AlVFe₂ (space group I4/mmm, tetragonal) by DFT (r2SCAN) → mass density 6.95 g/cc, decomposition energy (negative if stable) 29 meV atom⁻¹, cohesive energy E_c 4.63 eV/atom
ZnSe (space group P-3m1), wavelength: 589 by HSE06 with independent particles, at long wavelengths → independent-particle refractive index n(λ → ∞) from the HSE06 band structure 2.04, static-limit birefringence Δn(0) at the HSE06 independent-particle level 0.086; vs measured: ZnSe (phase not stated): refractive index 2.39 (single crystal, at 10600 nm, cubic)
TiZr₄Ba₁₀S₂₀ (space group I4/m, tetragonal) by vdW-DF3-opt2 → volume 26.9 A^3/atom
Ti₂Hf₂N₃ (space group R3̄m, rhombohedral) by DFT (r2SCAN) → modulus of elasticity in shear 133 GPa, E 335 GPa
ZnGeTeO₆ (space group P312, trigonal) by hybrid DFT (HSE06) → calculated minimum vertical gap between the valence and conduction bands 4.12 eV
(051) Pa₃O surface (space group Immm, orthorhombic) by DFT (r2SCAN) → vacuum work function 3.23 eV
Ta₃HfIn₃Ba₅O₁₈ (space group C2/m, monoclinic) by r²SCANh → calculated minimum vertical gap between the valence and conduction bands 3.93 eV, mass density 8.00 g/cc, decomposition energy (negative if stable) 32 meV atom⁻¹
HfRaS₃ (space group I4/mcm, tetragonal) by DD-r²SCANH with spin-orbit coupling → DD-r2SCANH minimum direct gap minus fundamental gap 0.04 eV
BeLa₇Ca₁₆Sb₈O₄₈ (space group P1, triclinic) by r²SCANh (remark: the magnetic order is undecided) → largest local moment 0.22 Bohr magnetons
(011) Sn₂K₆SiS₉ surface (space group Pnma, orthorhombic) by DFT (r2SCAN) (remark: perhaps lowered by a distortion) → E_surf 0.22 J m⁻²
PbTe₂ (space group Pnnm, orthorhombic) by r²SCAN+rVV10 → mass density 6.68 g/cc, decomposition energy (negative if stable) 108 meV atom⁻¹, cohesive energy E_c 2.92 eV/atom
orthorhombic YMnO3 (space group Pnma) by r²SCAN+U → largest local moment 3.35 Bohr magnetons, μ_0M 0.82 T, energy advantage of parallel spin alignment over the best alternative arrangement 4 meV per magnetic atom; vs measured: ordered moment 3.89 μB (for Mn, the amplitude of a sinusoidal modulation, at 1.7 K, by neutron diffraction, on a polycrystal); YMnO3 (hexagonal, P63cm): saturation moment per atom 0.04 μB (in a saturating field, average per Mn over oxygen-deficient strained film on Al2O3 with coexisting ferromagnetic and antiferromagnetic regions, SQUID magnetometry)
CaLi₄Si₂S₂ (space group P3̄m1, trigonal) by hybrid DFT (HSE06) → calculated energy band gap 1.28 eV
CrFe₃N₄ (space group P4̄m2, tetragonal) by DFT (r2SCAN) → enthalpy of formation -0.28 eV/atom
KNaAl2Te2Se2 (space group C2/c) by r²SCAN+rVV10 → calculated energy band gap 2.52 eV
ZnAg₁₂Ca₅Te₁₂ (space group P3̄1m, trigonal) by HSEsol → volume 26.0 A^3/atom